Simulation summary

r2SCAN meta-GGA gives Li3RhZn2 [P4/mmm] (ISPIN = 1) a cell volume per atom of 15.9 A^3/atom.

r2SCAN+D4 gives H3IO2 [P1] a cell volume per atom of 15.0 A^3/atom.

As measured, TaON (C2/m) has a volume of 13.51 Å³/atom (diffraction). r2SCAN meta-GGA gives tantalum oxide nitride (TaON) [C2/m] a cell volume per atom of 13.4 A^3/atom.

r2SCAN meta-GGA predicts that ThPt2Ge2 [P4/nmm] has a cell volume per atom of 19.1 A^3/atom.

r2SCAN+rVV10 gives KZnBi2 [I4/mmm] a cell volume per atom of 32.4 A^3/atom.

r2SCAN meta-GGA predicts that Cs3GdCu2S4 [R-3m] has a cell volume per atom of 27.1 A^3/atom.

r2SCAN+rVV10 gives Cu3BrCl2 [P42/mmc] a cell volume per atom of 25.0 A^3/atom.

r2SCAN+U predicts that LiMnSbO4 [Imma] has a cell volume per atom of 11.7 A^3/atom.